First-principles data

Al2SiTe (space group I-42d) by PBE0 (remark: without LO-TO splitting) → highest phonon wavenumber at q = 0 (without LO–TO splitting) 477 cm⁻¹
trigonal Ti2S3Se (space group P-3m1, trigonal), using the Hf2S3Se cell parameters by r2SCAN+D3(BJ) (remark: without LO-TO splitting) → highest phonon wavenumber at q = 0 (without LO–TO splitting) 329 cm⁻¹
orthorhombic Ge2CN4 (space group Aea2, orthorhombic) by DFT (r2SCAN) (remark: without LO-TO splitting) → highest phonon wavenumber at q = 0 (without LO–TO splitting) 2258 cm⁻¹
trigonal ScAl2Si2 (space group P-3m1, trigonal) by PET-OMAD-S (machine-learned potential) (remark: without LO-TO splitting) → highest phonon wavenumber at q = 0 (without LO–TO splitting) 396 cm⁻¹
monoclinic K2PbBr4 (space group C2/m, monoclinic) by DFT (r2SCAN) (remark: without LO-TO splitting) → highest phonon wavenumber at q = 0 (without LO–TO splitting) 138 cm⁻¹
rhombohedral Ba2AgO2Br (space group R-3m, rhombohedral) by DFT (r2SCAN) (remark: without LO-TO splitting) → highest phonon wavenumber at q = 0 (without LO–TO splitting) 537 cm⁻¹
orthorhombic La2WN4 (space group Fddd, orthorhombic) by DFT (r2SCAN) (remark: without LO-TO splitting) → highest phonon wavenumber at q = 0 (without LO–TO splitting) 914 cm⁻¹
FrLiMgTeSe (space group C2221) by PET-MAD-S 1.6+D3(BJ) (machine-learned potential) (remark: without LO-TO splitting) → highest phonon wavenumber at q = 0 (without LO–TO splitting) 371 cm⁻¹
Ti3ReCo2 (space group P4/mmm) by HISS (remark: without LO-TO splitting) → highest phonon wavenumber at q = 0 (without LO–TO splitting) 363 cm⁻¹
rhombohedral CuCNTe (space group R3m, rhombohedral) by DFT (r2SCAN) (remark: without LO-TO splitting) → highest phonon wavenumber at q = 0 (without LO–TO splitting) 2210 cm⁻¹
α-GeTe (space group R3m, rhombohedral) by DFT (PBEsol) (remark: without LO-TO splitting) → highest phonon wavenumber at q = 0 (without LO–TO splitting) 127 cm⁻¹; vs experiment: highest zone-centre phonon 127 cm⁻¹ (rhombohedral ferroelectric, Raman scattering)
cubic ZrIrAuAl (space group F-43m, cubic) by DFT (PBEsol) (remark: without LO-TO splitting) → highest phonon wavenumber at q = 0 (without LO–TO splitting) 235 cm⁻¹
chalcopyrite CuGaTe2 by MACE-MPA-0 (machine-learned potential) (remark: without LO-TO splitting) → highest phonon wavenumber at q = 0 (without LO–TO splitting) 192 cm⁻¹
tetragonal Ti3Pd5 (space group P4/mmm, tetragonal), ε_biax = -0.8% in the (110) plane by DFT (r2SCAN) (remark: without LO-TO splitting) → highest phonon wavenumber at q = 0 (without LO–TO splitting) 268 cm⁻¹
triclinic HgGaF4 (space group P-1, triclinic) by HSE06+D3(BJ) (remark: without LO-TO splitting) → highest phonon wavenumber at q = 0 (without LO–TO splitting) 584 cm⁻¹
Sc4S3O3 (space group C2), on the lattice of Ti4S3O3 by PET-OMat-S (machine-learned potential) (remark: without LO-TO splitting) → highest phonon wavenumber at q = 0 (without LO–TO splitting) 708 cm⁻¹
trigonal Ga4Te3Se (space group P3m1, trigonal) by r2SCAN+D3(BJ) (remark: without LO-TO splitting) → highest phonon wavenumber at q = 0 (without LO–TO splitting) 294 cm⁻¹
orthorhombic InAl3P2SbAs (space group Amm2, orthorhombic) by DFT (PBEsol) (remark: without LO-TO splitting) → highest phonon wavenumber at q = 0 (without LO–TO splitting) 388 cm⁻¹
orthorhombic Al3NbO7 (space group Cmcm, orthorhombic) by SevenNet-l3i5 (machine-learned potential) (remark: without LO-TO splitting) → highest phonon wavenumber at q = 0 (without LO–TO splitting) 1038 cm⁻¹
Ta3Cr (space group P4/mmm), -2% biaxial strain in the (100) plane by PET-OMat-S (machine-learned potential) (remark: without LO-TO splitting) → highest phonon wavenumber at q = 0 (without LO–TO splitting) 253 cm⁻¹
tetragonal Ga6AlN7 (space group I-4m2, tetragonal) by DFT (r2SCAN) (remark: without LO-TO splitting) → highest phonon wavenumber at q = 0 (without LO–TO splitting) 791 cm⁻¹
tetragonal KNaSn2Bi2 (space group P4mm, tetragonal) by DFT (r2SCAN) (remark: without LO-TO splitting) → highest phonon wavenumber at q = 0 (without LO–TO splitting) 138 cm⁻¹
trigonal Ga4AlBAs6 (space group P3m1, trigonal) by DFT (PBEsol) (remark: without LO-TO splitting) → highest phonon wavenumber at q = 0 (without LO–TO splitting) 619 cm⁻¹
tetragonal KLiMg2Bi2 (space group P4mm, tetragonal) by PET-OMat-S (machine-learned potential) (remark: without LO-TO splitting) → highest phonon wavenumber at q = 0 (without LO–TO splitting) 250 cm⁻¹
tetragonal AgInGa4S4Se4 (space group P-42m, tetragonal), +1.5% [110]/[001] shear strain by hybrid DFT (HSE06) (remark: without LO-TO splitting) → highest phonon wavenumber at q = 0 (without LO–TO splitting) 356 cm⁻¹
RuPdNi2Si2 (space group P4mm) by hybrid DFT (HSE06) (remark: without LO-TO splitting) → highest phonon wavenumber at q = 0 (without LO–TO splitting) 430 cm⁻¹
monoclinic Sc3AsS2Se4 (space group Cm, monoclinic) by MACE-MPA-0+D3(BJ) (machine-learned potential) (remark: without LO-TO splitting) → highest phonon wavenumber at q = 0 (without LO–TO splitting) 300 cm⁻¹
elpasolite Cs2NaLuBr6 (space group Fm-3m) by N12 (remark: without LO-TO splitting) → highest phonon wavenumber at q = 0 (without LO–TO splitting) 175 cm⁻¹
monoclinic Pb2Sn2Se2TeS (space group Cm, monoclinic), uniaxial [010] strain of +0.8% by PET-OMAD-S (machine-learned potential) (remark: without LO-TO splitting) → highest phonon wavenumber at q = 0 (without LO–TO splitting) 165 cm⁻¹
hexagonal Mn3Ge (space group P63/mmc, hexagonal), ε_biax = +1.2% in the (11-20) plane by DFT (r2SCAN) (remark: without LO-TO splitting) → highest phonon wavenumber at q = 0 (without LO–TO splitting) 269 cm⁻¹
tetragonal BiSbOS2 (space group P4/nmm, tetragonal), (001)-plane biaxial strain: +3%, cell clamped out of plane by SevenNet-l3i5+D3(BJ) (machine-learned potential) (remark: without LO-TO splitting) → highest phonon wavenumber at q = 0 (without LO–TO splitting) 481 cm⁻¹
B2 CoAl (space group Pm-3m), +2.4% shear strain between [110] and [001] by PET-MAD-S 1.6 (machine-learned potential) (remark: without LO-TO splitting) → highest phonon wavenumber at q = 0 (without LO–TO splitting) 371 cm⁻¹